Q: What does GGA-PBEsol give for FeIn2SnO6 in R3?
A: The volume is 12.1 Å³/atom.

Q: What does PET-OMat-S (machine-learned potential) give for MoP (molybdenum phosphide) in P63/mmc (+2% biaxial strain parallel to (0001)) (remark: without LO-TO splitting)?
A: The top optical phonon is 425 cm-1.
When unstrained MoP (P-6m2) is measured, the highest zone-centre phonon is 409 cm⁻¹ (single crystal, Raman at room temperature).

Q: What does GGA-PBEsol give for Ba2TaNbO7 in Amm2?
A: The volume is 14.6 Å³/atom.

Task: estimate the GGA-PBEsol result for Mg2InSbO6 in R3 (+2% uniaxial strain along [0001], other dimensions held).
Answer: theoretical smallest direct gap 2.247 eV

Task: estimate the r²SCAN result for SrZnS2O8 in P-3.
Answer: hole mass (harmonic mean over directions) 2.056 m_e

Q: What does r²SCAN give for Pb2SnTi3O9 in P4/mmm (at 6 GPa)?
A: The hole mass (harmonic mean over directions) is 0.460 m_e.

Task: estimate the rVV10 result for C4H4N8 in P21/c.
Answer: lattice constant a 7.427 Å, lattice constant b 5.251 Å, lattice constant c 9.268 Å, density 1.679 g/cm³, mean distance to the nearest neighbour 1.197 Å and β of the conventional cell 116.1 °
As measured, it has a = 7.488, b = 5.266 Å (single crystal, 93 K, single-crystal X-ray diffraction, on the paper's own axes).

Q: What does optB88-vdW give for HfMoN2 in P4/mmm?
A: The density of states within about 0.2 eV of the Fermi level is 0.671 states/eV per atom and the mean Fermi velocity is 4.704 10⁵ m/s.